Computed values

| compound | space group | system | functional | remark | result | observed |
|---|---|---|---|---|---|---|
| ZrMoN2 | P3m1, No. 156 | - | PET-OMat-S (machine-learned potential) | - | shear modulus (Hill average) 55.06 GPa; Young's modulus (Hill average) 154.4 GPa; elastic constant C11 338.2 GPa; elastic constant C12 247.8 GPa; elastic constant C13 218.7 GPa; elastic constant C33 330.6 GPa | - |
| AuGaClBr3 | P1, No. 1 | - | PET-OMAD-S (machine-learned potential) | - | volume 34 Å³/atom | - |
| chalcopyrite magnesium silicon diphosphide | - | under uniaxial strain of -4.5% in the [110] direction | LDA | - | theoretical smallest direct gap 1.301 eV | unstrained MgSiP2 (chalcopyrite, I-42d): band gap 2.03 eV |
| C10H12P2 | P-1, No. 2 | - | r²SCAN+rVV10 | doubtful: it includes the strain energy of another functional's geometry | formation energy 0.0 eV/atom | - |
| rock salt hafnium(III) nitride | Fm-3m, No. 225 | - | MS2 | - | formation energy -1.8 eV/atom | formation enthalpy -88.2 kcal/mol, or -1.91 eV/atom (B1, 298 K) |
| Co2ZrSi2 | I4/mmm, No. 139 | (100)-plane biaxial strain: -1.5% | r²SCAN | - | density of states within about 0.2 eV of the Fermi level 0.458 states/eV per atom; mean in-plane stress, positive in tension -6.027 GPa | - |
| Tl2SbBi | Ima2 | - | r²SCAN | - | density 7.803 g/cm³; mean distance to the nearest neighbour 2.926 Å; lattice constant a 9.618 Å; lattice constant b 9.630 Å; lattice constant c 13.59 Å | - |
| LiZrPt2 | P4/mmm, No. 123 | - | MACE-MPA-0 (machine-learned potential) | - | lowest optical phonon at the zone centre (negative if imaginary) 89.49 cm⁻¹ | - |
| Au3Zn8 | C2/m, No. 12 | - | GGA-PBEsol | - | volume 15 Å³/atom | - |
| Mg5Hf3 | I4/mmm, No. 139 | - | BLYP | doubtful: it includes the strain energy of another functional's geometry | formation energy 0.1 eV/atom | - |
| Ag9Cu | C2/m, No. 12 | - | PET-OMat-S (machine-learned potential) | - | volume 17 Å³/atom | - |
| Cs2KYBr6 | I4/mmm, No. 139 | - | HSE | - | theoretical band gap 5.5 eV | - |
| Cr8Ru | I4/mmm, No. 139 | (001)-plane biaxial strain: -1.5% | r²SCAN | - | density of states within about 0.2 eV of the Fermi level 0.875 states/eV per atom; energy relative to the unstrained cell 9.747 meV/atom; mean in-plane stress, positive in tension -9.358 GPa | - |
| magnesium dicarbide | P42/mnm, No. 136 | (110)-plane biaxial strain: +1.5% | r²SCAN | - | electron effective mass 0.44 m_e | - |
| MgIn2SiN4 | I-42m, No. 121 | - | r²SCAN | - | volume 13 Å³/atom | - |
| Al5P2AsSb2 | Imm2 | at 6 GPa | mBJ | - | hole mass (harmonic mean over directions) 0.315 m_e | - |
| Ti7Ni | Im-3m | - | WC | - | theoretical band gap 0.0 eV | - |
| HfMnIr2 | Fm-3m, No. 225 | - | HSE | - | theoretical band gap 0.0 eV | - |
| Ru4FeAl3 | P4/mmm, No. 123 | - | MS-PBEl | - | magnetic moment 0.0 μB/atom | - |
| CsTcF6 | R-3m | - | LDA | - | volume 15 Å³/atom | - |
| chalcopyrite copper aluminum selenide | I-42d, No. 122 | - | HSE | - | theoretical smallest direct gap 2.303 eV; hole mass (harmonic mean over directions) 0.477 m_e | band gap 2.6 eV |
| PdNiGe2 | P21/m, No. 11 | P = 6 GPa | HSE | - | volume 14 Å³/atom | - |
| Zr2SiC | P63/mmc, No. 194 | - | r²SCAN+SOC | - | formation energy -0.9 eV/atom | - |
| RuAl2 | I4/mmm, No. 139 | under uniaxial strain of -2% in the [110] direction | TASK | - | theoretical band gap 0.0 eV | unstrained RuAl2 (Fddd): band gap 0.3 eV (polycrystal, 95% dense, Arrhenius fit of resistivity above 500 K) |